Calculations on NNb<sub>12</sub>Zr<sub>2</sub> (space group P4mm) with r2SCAN meta-GGA yield a density of 8.22 g/cm³, an energy above the convex hull of competing phases of 27 meV atom⁻¹, a cohesive energy (E<sub>coh</sub>) of 6.47 eV/atom and a N(E<sub>F</sub>) of 1.22 per eV per atom.
With r2SCAN meta-GGA, we obtain for C<sub>4</sub>PaTh<sub>3</sub> (space group Fmm2) a bulk modulus B<sub>0</sub> of 141 GPa.
With r2SCAN+rVV10, we obtain for a (12-32) slab of Br<sub>6</sub>Cd<sub>2</sub>CsRb (space group R32) a surface energy of 0.28 J m-2.
With r2SCAN meta-GGA, we obtain for NaN3 (space group C2/m) a formation enthalpy of -0.13 eV/atom. In experiments on NaN3 (R-3m), the formation enthalpy is 21.3 kJ/mol, or 0.0552 eV per atom (at 298 K).
Calculations on Ba<sub>6</sub>Ni<sub>5</sub>O<sub>15</sub> (space group R32) (temperature: 300) with HSE06 hybrid DFT yield a fraction of the scattering of heat-carrying phonons arising from four-phonon (4ph) processes in an HSE06 Boltzmann transport calculation at 300 K of 6.6 % and a phonon MFP at 50% of cumulative κ<sub>L</sub> at 300 K from the HSE06 Boltzmann transport equation of 23.1 nm.
Calculations on AlBe<sub>3</sub>PSe<sub>3</sub> (space group Pmc2<sub>1</sub>) with DD-RSH-CAM with spin-orbit coupling yield a calculated excess of the smallest direct bandgap over the fundamental bandgap at the DD-RSH-CAM level of 0.05 eV.
With HSE06, on the structure from r2SCAN, we obtain for F<sub>6</sub>ThZn (space group R-3m) an ε<sub>∞</sub> (HSE06) of 2.74.
Calculations on a (0001) slab of InTe (indium(II) telluride) (space group P6<sub>3</sub>/mmc) with r2SCAN+rVV10 yield a surface energy of 0.41 J m-2.
Calculations on a (1 1 0) slab of HMg<sub>2</sub>Pt (space group I4/mcm) with r2SCAN meta-GGA yield a work function Φ of 3.17 eV.
Calculations on Au<sub>3</sub>Co<sub>2</sub>FeO<sub>6</sub> (space group C2/m) with r2SCAN+U yield a largest atom-resolved magnetic moment of 3.98 Bohr magnetons, a magnetization of 0.00 T and an E(lowest non-FM order) − E(FM) of -7 meV per magnetic atom.
With r2SCAN meta-GGA, we obtain for HMo<sub>2</sub>N (space group I4<sub>1</sub>/amd) a formation enthalpy of -0.21 eV/atom.
Calculations on CsCuO (space group I4/mmm) (temperature: 300) with Boltzmann equation in the hybrid HSE06 yield an average lattice thermal conductivity at 300 K from the Boltzmann transport equation (HSE06) of 0.84 W/(m·K), a lowest directional lattice thermal conductivity at 300 K from the Boltzmann transport equation with HSE06 of 0.82 W/(m·K), a ratio of κ<sub>L</sub> along the most conductive direction to that along the least conductive at 300 K (Boltzmann transport, HSE06) of 1.06, a HSE06 average phonon linewidth-to-frequency ratio at 300 K of 4.7 % and a relative coherence contribution to the lattice thermal conductivity at 300 K (HSE06) of 18 %.
With r2SCAN+rVV10, we obtain for Fe2Se3S (space group Pc) a volume of 15.5 Å³ per atom.
With r2SCAN meta-GGA, we obtain for GeHgSr<sub>2</sub> (space group Fm-3m) a net magnetic moment μ of 0.00 Bohr magnetons per atom.
With r2SCAN meta-GGA, we obtain for GaAlP2 (space group R3m) (temperature: 300) a c-axis κ<sub>lat</sub> at 300 K from first-principles Boltzmann transport (r²SCAN) of 45.87 W/(m·K).
With at 0 K, r2SCAN, we obtain for LaAlN2 (space group I-42d) a max. clamped EO coefficient r<sub>ij</sub> of 5.35 pm/V, a maximum clamped EO figure of merit n³r/ε<sub>r</sub> (ε<sub>r</sub> in the field direction) of 4.12 pm/V and a n³r^S in the optimum orientation of 97.7 pm/V.
Calculations on the (011) surface of InPb4Bi (space group Amm2) with r2SCAN meta-GGA yield a surface energy of 0.31 J m-2.
Calculations on Nb<sub>3</sub>O<sub>6</sub>Sc (space group P6<sub>3</sub>22) with r2SCAN meta-GGA yield an electronic part of the relative permittivity (ε<sub>el</sub>) of 9.00, a lowest optical phonon frequency ω<sub>opt</sub>(Γ) of 80 1/cm and a highest zone-centre vibrational frequency including the LO shift of 722 1/cm.
With r2SCAN+rVV10, we obtain for As<sub>4</sub>GeSr<sub>2</sub> (space group I-42d) a volume of 27.2 Å³ per atom.
Calculations on CrO<sub>4</sub>W (space group C2/m) (temperature: 300) with r2SCAN meta-GGA yield a 4-phonon to total scattering rate ratio for heat-carrying modes (phonon BTE, r2SCAN, 300 K) of 2.5 % and a Λ<sub>50</sub> at 300 K (phonon BTE, r2SCAN) of 82.3 nm.
Calculations on HfP<sub>2</sub>O<sub>7</sub> (hafnium diphosphate) (space group P2<sub>1</sub>/c) with r2SCAN meta-GGA yield a bulk modulus B<sub>0</sub> of 67 GPa.
Calculations on a (0001) slab of AcBi<sub>2</sub>Mg<sub>2</sub> (space group P-3m1) with r2SCAN+rVV10 yield a work function Φ of 3.06 eV.
Calculations on Ag2BeGeO4 (space group I-4) with r2SCAN meta-GGA yield a rigidity modulus of 32 GPa and a tensile modulus of 90 GPa.
Calculations on TlBiS2 (space group R-3m) (temperature: 600, bands: hse06, carriers: electrons, doping: 19) with r2SCAN's bands fitted to HSE06's (with spin-orbit coupling) yield an E<sub>g</sub> of the adopted band structure in HSE06 with spin-orbit interaction of 0.27 eV.